DFT results

| formula | symmetry | system | functional | remark | result | observed |
|---|---|---|---|---|---|---|
| Sc2Ag2C | R-3m, No. 166 | (10-11)-oriented surface, film thickness 11.2 Å | DFT (PBEsol) | doubtful: the cells may differ in a second way, such as a distortion that only some of them made, so their differences needn't come from the stated change | work function 2.92 eV | - |
| Sr3Pd2Al9 | Immm | - | OFR2 | doubtful: it includes the strain energy of another functional's geometry | energy of formation -0.44 eV/atom | - |
| Sc2TaBC | C2, No. 5 | - | DFT (r2SCAN) | - | energy of formation -0.53 eV/atom | - |
| Y2TiNbGe2 | P-4m2, No. 115 | Nb_Y^×, 24-site supercell | TM | - | density of states within about 0.4 eV of the Fermi level 0.799 states/eV per atom | - |
| MoAl | Fd-3m, No. 227 | - | r²SCAN+D3(BJ)-ATM | - | volume 14.8 Å³/atom | - |
| melilite-type Sr2CoGe2O7 | - | - | hybrid DFT (HSE06) | - | lattice constant a 8.183 Å; lattice constant c 5.347 Å | a = 8.162, c = 5.31 Å (2.5 K, powder neutron diffraction) |
| Ti2TaSiGe5 | C2, No. 5 | - | PBEsol+DMFT | - | largest lasting moment of a d shell in the paramagnet 0.067 μB; largest instantaneous moment of a d shell 1.631 μB; mass enhancement of the quasiparticles 1.080 | - |
| VMo2CrN4 | P3m1, No. 156 | Ti_V, 1 out of 4 | DFT (PBEsol) | - | substitution energy -0.75 eV | - |
| NbZrTi2As2 | Cmcm, No. 63 | - | OFR2 | - | energy of formation -0.86 eV/atom | - |
| CaOF | C2/m, No. 12 | N_O, 1 out of 8 | DFT (PBEsol) | - | substitution energy 3.15 eV | - |
| Nb12Al3Sn | Pmmm, No. 47 | V_Nb^× (site 3 of 5), 32-site supercell | optB86b-vdW | - | density of states within about 0.4 eV of the Fermi level 1.139 states/eV per atom | - |
| Na5InO4 | Pmmn | (010) surface, 15.2 Å film | hybrid DFT (HSE06) | - | calculated band gap 2.70 eV | - |